Calculated properties

brannerite-type CdV₂O₆ (C2/m), +3% biaxial strain parallel to (010) by GGA-PBEsol -> calculated Eg (direct) 2.394 eV
CsICl₂ (R3̄m) by GW (G₀W₀@PBE) -> calculated band gap 4.4 eV
Cu3Au-type MnPt₃ by DFT-LDA -> net spin moment 1.0 μB per atom [experimental value: net moment = 1.01 μB/atom (give or take 0.08, on a bulk sample)]
AlP (P6̄m2) by PET-OMAD-S (machine-learned potential) -> atomic volume 17 A^3/atom
K₄MnCu₃F₁₂ (Cmmm) by PBE+U -> calculated Eg sampled on the k-grid (possibly larger than the full-zone gap, set to 0 when less than 0.1 eV) 0.00 eV
HAlO2, sheet, +1.2% uniaxial strain in its plane, at right angles to a shortest lattice vector by GGA-PBEsol -> lattice parameter along the a axis 2.882 Å, lattice parameter b 3.718 Å, vertical distance between the top and bottom atoms 5.267 Å, longest center-to-vertex distance in the O coordination polyhedron 1.965 Å, in-plane strain perpendicular to the loading direction -0.257 %
Bi₂S₃, ultrathin sheet by r²SCAN -> effective mass of electrons 0.27 mₑ
rock-salt CsF (Fm3̄m), +3% biaxial strain parallel to (001) by MACE-MPA-0 (machine-learned potential) -> total energy per atom referenced to zero strain 5.837 meV per atom, mean in-plane stress σ∥ (positive = tensile) 1.031 GPa
CuPt-ordered Ga2PAs (R3m) by LAK -> formation energy per atom -0.5 eV/atom
AlN by GGA-PBE -> Debye temperature from elastic constants 924.9 K [experimental value: Debye temperature = 950 K]
CaF2-type CoSi₂, -1.5% biaxial strain parallel to (001) by SevenNet-0 (machine-learned potential) -> atomic volume 13 A^3/atom [experimental value: unstrained CoSi2 (Fm-3m): volume = 12.87 Å³/atom (diffraction)]
H₁₂CrAs₄Cl₂I (C2/m) by DFT-LDA -> calculated band gap 1.4 eV
β-quartz GeO2 (P6222) by HSEsol -> calculated band gap 5.1 eV [experimental value: GeO2 (rutile, P42/mnm): band gap = 4.68 eV (10 K, optical absorption)]
Ag₂Cd (P6₃/mmc), in the unit cell of Cu₂Cd by GGA-PBEsol -> density of states within about 0.4 eV of the Fermi energy 0.319 states/eV per atom
WMo3Ir2Pt2 (Pmm2), +2.4% uniaxial strain along [010] by RPBE -> density of states within about 0.2 eV of the Fermi energy 0.557 states/eV per atom
Mo₃SSe₃Te₂, ultrathin sheet, under an in-plane biaxial strain of -0.5% by GGA-PBEsol (remark: doubtful) -> ionisation energy 5.2 eV
RbNaO (P4/nmm) by PBE0@PBE -> calculated band gap 2.9 eV
Mg5S3SeTe (Imm2) by PET-OMat-S+D3(BJ) (machine-learned potential) -> bulk elastic modulus 52 GPa
Y₆ZnGaC₂ (Fm3̄m) by PET-MAD-S 1.6 (machine-learned potential) -> bulk elastic modulus 85 GPa
RuCo3Si4 (R3), +3% biaxial strain in the (10-10) plane by GGA-PBEsol -> net spin moment 0.1 μB per atom
SiSH₂ (P4/mmm) by rev-vdW-DF2 -> calculated band gap 0.0 eV
Ca₃In₃CdPb (R3̄m) by RPBE -> density of states within about 0.2 eV of the Fermi energy 0.576 states/eV per atom
Ba2Cu3O4Cl2 (I4/mmm), +0.75% shear strain between [001] and [100] by DFT-LDA -> calculated band gap 0.0 eV
α-AlF3 (R-3c), +0.75% shear strain between [1-100] and [11-20] by DFT-LDA -> calculated band gap 8.1 eV [experimental value: unstrained AlF3 (R-3c): band gap = 11.0 eV (approximate value)]
AgV₂Sb₃ (P4̄m2) by GGA-PBE -> net spin moment 0.3 μB per atom
W2Mo2SSe7 (P3m1), -1% biaxial strain in the (0001) plane by PBE+D3(BJ) -> effective mass of electrons 0.52 mₑ
In₂GaSb₂P (Cm) by PET-MAD-S 1.6 (machine-learned potential) -> atomic volume 30 A^3/atom
TiSiCSn (P3m1) by MS2 (remark: doubtful: it includes the strain energy of another functional's geometry) -> formation energy per atom 0.6 eV/atom
C3Si (P63mc) by GGA-PBE -> atomic volume 8 A^3/atom
InGa2AlSb4 (Cm) by GGA-PBE (remark: doubtful: the gap is so narrow that the bands may be crossed or inverted) -> calculated Eg (direct) 0.097 eV
Ge₇C (P3m1) by GFN1-xTB (tight binding) (remark: without LO-TO splitting) -> highest phonon wavenumber at q = 0 (without LO–TO splitting) 510 cm-1
LiAu3 (Pm-3m) by LDA (VWN) -> density of states within about 0.2 eV of the Fermi energy 0.306 states/eV per atom, avg. Fermi velocity vF 7.286 10⁵ m/s